Simulation summary

B3LYP predicts that In₃ScY₂N₆ (space group #6) has a theoretical E_g of 2.11 eV. HSEsol predicts that a (112̄0) slab of ordered AlAs₀.₅Sb₀.₅ (space group #156) (6.3 Å thick layer) has a theoretical E_g of 1.18 eV. DFT (PBE) predicts that a (010)-cut slab of Sn₈AuPt (thickness ≈ 12 Å, indices referred to the ordered cell) has a theoretical E_g of 0.00 eV. DFT-LDA predicts that a 2D sheet of ordered W₀.₅Mo₀.₅Se₂ (space group #51) (1-layer) has a theoretical E_g of 1.59 eV. In experiments on W0.5Mo0.5Se2 (monolayer, P63/mmc), the optical gap is 1.65 eV (monolayer, 12 K, photoluminescence). optB86b-vdW predicts that a (010) slab of ordered Mo₀.₅W₀.₅Si₂ (space group #65) (11.7 Å thick layer) has a theoretical E_g of 0.00 eV. DFT-LDA gives InSb₂S₄Cl (space group #12) a theoretical E_g of 1.38 eV. Measurements on it find a band gap of 1.8 eV (UV-vis diffuse reflectance). DFT (PBEsol) predicts that aluminium phosphate (space group #4) has a theoretical E_g of 5.38 eV. As measured, AlPO4 (phase not stated) has an optical gap of 8.1 eV. r2SCAN+SOC predicts that WSnO₅ (space group #26) has a theoretical E_g of 1.64 eV. HSE06 hybrid DFT gives IClF₆ (space group #8) a theoretical E_g of 2.97 eV. HSE06 hybrid DFT gives galena (lead(II) sulfide) a theoretical E_g of 0.76 eV. As measured, it has a band gap of 0.41 eV (bulk). DFT (PBE) predicts that the (010) surface of CoNiSi2 (space group Pmc21) (23.0 Å film) has a theoretical E_g of 0.00 eV. HSE06@PBE predicts that Cd₂P₃I (space group #15) has a theoretical E_g of 1.78 eV. In the lab, it shows a band gap of 1.74 eV (powder). r2SCAN meta-GGA gives GeTiO₄ (space group #47) a theoretical E_g of 1.90 eV. DFT (PBEsol) predicts that CdMgSSe (space group #160) has a theoretical E_g of 1.58 eV. DFT (PBEsol) gives a (100) slab of Si₂CN₄ (space group #41) (13.8 Å thick layer) a theoretical E_g of 3.72 eV. DFT (PBEsol) gives a (100)-cut slab of thorium diantimonide (~9 Å thick, outermost Sb replaced by Bi) a theoretical E_g of 0.00 eV. HSE06@PBE gives a (010) slab of ordered GeS₀.₅Te₀.₅ (space group #8) (4.0 Å thick layer) a theoretical E_g of 1.51 eV. rev-vdW-DF2 predicts that a sheet of SnGeSe2 (space group P21/m) (1 layer) has a theoretical E_g of 0.81 eV. HSE06@PBE gives a (112̄0) slab of wurtzite gallium arsenide (8.0 Å thick layer) a theoretical E_g of 1.99 eV. Experiment gives bulk GaAs (cubic, F-43m) a band gap of 1.4 eV (298 K). DFT (PBEsol) predicts that a (101̄0) slab of zirconium nitride (space group #194) (5.5 Å thick layer) has a theoretical E_g of 0.00 eV. In experiments on bulk ZrN (Fm-3m), the band gap is 0 eV (a metal, no gap). DFT (PBE) predicts that a (101̄0) slab of wurtzite zinc telluride (11.3 Å thick layer) has a theoretical E_g of 1.59 eV. Experimentally, ZnTe (P63mc) has a band gap of 2.3 eV (nanostructure, micro-photoluminescence of single nanowires at room temperature). DFT (PBE) predicts that a (100) slab of ordered Mg₀.₅Zn₀.₅F₂ (space group #113) (9.5 Å thick layer) has a theoretical E_g of 4.59 eV. revPBE gives a (100) film of CsHF2 (about 9 Å thick (on the ordered crystal's own axes)) a theoretical E_g of 6.34 eV. DFT (PBEsol) predicts that hcp Cu (space group P63/mmc) has a theoretical E_g of 0.00 eV. As measured, Cu (Fm-3m) has a band gap of 0 eV (a metal, no gap).